Computed values

HSE06, with r²SCAN's spin-orbit correction predicts that BiCdO3 (space group R3, No. 146) (wavelength: 430, thickness: 400, diameter: 20, bias: 0.8, gap: HSE06, bands: semilocal) has a computed band gap energy Eg of the photodiode material of 1.75 eV. r²SCAN+rVV10 predicts that Ge3TeSe2 (space group C2/m) has an elastic shear modulus of 19 GPa and an elastic modulus of 47 GPa. r2SCAN gives ScWB4 (space group Pbam, No. 55) an energy relative to competing phases of 117 meV/atom. HSE06 predicts that In4P2Te3 (space group Imm2, No. 44) has a computed energy band gap of 0.45 eV. r²SCAN+U predicts that Cu3GeTa2NbO11 (space group C2221, No. 20) has an elastic shear modulus of 46 GPa and an elastic modulus of 129 GPa. harmonic phonons (r²SCAN+U, with PBEsol+U's Born charges) predicts that iron orthosilicate olivine (element: Fe) has a softest zone-centre optic mode frequency (r²SCAN+U, negative when imaginary) of 40 cm-1, a r2SCAN+U maximum zone-center phonon frequency without the nonanalytic correction of 947 cm-1, a minimum phonon frequency over cell-doubling q-points calculated with r2SCAN+U (negative values indicate imaginary modes) of 32 cm-1, a r2SCAN+U most negative phonon frequency (0 if no imaginary modes) of 0 cm-1, a maximum phonon frequency ω_max calculated with r²SCAN+U of 1009 cm-1 and an average vibrational frequency from r2SCAN with a Hubbard U correction of 409 cm-1. In experiments on Fe2SiO4 (Pnma), the highest zone-centre phonon is 947 cm⁻¹ (293 K, polarized Raman spectroscopy). Boltzmann equation in r²SCAN gives MgGe2O5 (space group Pmma) (temperature: 300) an isotropic average of the lattice thermal conductivity tensor at 300 K (Boltzmann transport, r2SCAN meta-GGA) of 14.48 W m-1 K-1, a κ_lat along the lowest-conductivity axis (T = 300 K, r²SCAN) of 7.33 W m-1 K-1, a lattice thermal conductivity anisotropy κ_max/κ_min at 300 K (r2SCAN) of 3.7, an average frequency-normalised phonon broadening at 300 K at the r2SCAN level of 1.6 % and a relative coherence contribution to the lattice thermal conductivity at 300 K (BTE, r2SCAN) of 2.20 %. r²SCAN+rVV10 predicts that the (11-20) face of MgInSbTe (space group R3m, No. 160) has a surface energy per unit area of 0.52 J/m2.